First-principles data

Q: What does rev-vdW-DF2 give for ordered Sn<sub>0.5</sub>Ge<sub>0.5</sub>Se<sub>0.5</sub>Te<sub>0.5</sub> in P2<sub>1</sub>/m?
A: The mean atomic volume is 28 Å^3/atom.

Q: What does DFT-r2SCAN give for Sc<sub>6</sub>YInAl<sub>4</sub>N<sub>12</sub> in Cm?
A: The mean atomic volume is 13 Å^3/atom.

Q: What does PET-OMat-S (machine-learned potential) give for Li<sub>2</sub>MnAlO<sub>4</sub> in Pmn2<sub>1</sub>?
A: The mean atomic volume is 11 Å^3/atom.

Q: What does rVV10 give for C<sub>10</sub>H<sub>4</sub>Cl<sub>5</sub>NO<sub>2</sub>S in P-1 (uniaxially strained by -3% along [001])?
A: The mean atomic volume is 15 Å^3/atom.
When unstrained C10H4Cl5NO2S (P-1) is measured, the volume is 15.86 Å³/atom (294 K, diffraction).

Task: estimate the GFN1-xTB (tight binding) result for anatase titania (uniaxially strained by -1% along [100]).
Answer: mean atomic volume 10 Å^3/atom
As measured, unstrained TiO2 (I41/amd) has a volume of 11.36 Å³/atom (diffraction).

Q: What does DFT-PBEsol give for Cu<sub>2</sub>ZnGaTe<sub>4</sub> in I-4 (uniaxially strained by -1% along [100])?
A: The mean atomic volume is 26 Å^3/atom.

Q: What does DFT-r2SCAN give for WMn<sub>2</sub>InB<sub>4</sub> in Pmmm (remark: doubtful)?
A: The mean atomic volume is 10 Å^3/atom.

Q: What does EAM (force field) give for AgPtCu<sub>2</sub> in P2/c?
A: The mean atomic volume is 14 Å^3/atom.

Q: What does DFT-PBEsol give for La<sub>3</sub>FeSn in P4mm?
A: The mean atomic volume is 28 Å^3/atom.

Task: estimate the WC result for ordered Li<sub>3</sub>As<sub>0.5</sub>P<sub>0.5</sub> in P-6m2.
Answer: mean atomic volume 16 Å^3/atom

Task: estimate the DFT-HSE06 result for NbCr<sub>3</sub>Al<sub>2</sub>C<sub>2</sub> in P3m1 (biaxial ε<sub>∥</sub> = -2%, (0001) plane).
Answer: mean atomic volume 11 Å^3/atom

Q: What does DFT-r2SCAN give for B<sub>5</sub>N<sub>2</sub>Sb<sub>3</sub> in Cm?
A: The mean atomic volume is 13 Å^3/atom.

Task: estimate the DFT-r2SCAN result for ordered Ca<sub>3</sub>Sn<sub>0.5</sub>Si<sub>0.5</sub>O in P4/mmm (biaxial ε<sub>∥</sub> = -1.2%, (110) plane).
Answer: mean atomic volume 21 Å^3/atom

Task: estimate the DFT-HSE06 result for SrAg<sub>2</sub>SeTe in P3m1 (biaxial ε<sub>∥</sub> = -1.5%, (10-10) plane).
Answer: mean atomic volume 27 Å^3/atom

Q: What does DFT-HSE06 give for Pd2CuSn4 in R-3m (+3% biaxial strain in the (11-20) plane)?
A: The mean atomic volume is 21 Å^3/atom.

Task: estimate the r²SCAN+D3(BJ)-ATM result for CuInTe<sub>2</sub> (copper indium telluride) in I-42d.
Answer: mean atomic volume 30 Å^3/atom
Measurements on it find a volume of 29.33 Å³/atom (diffraction).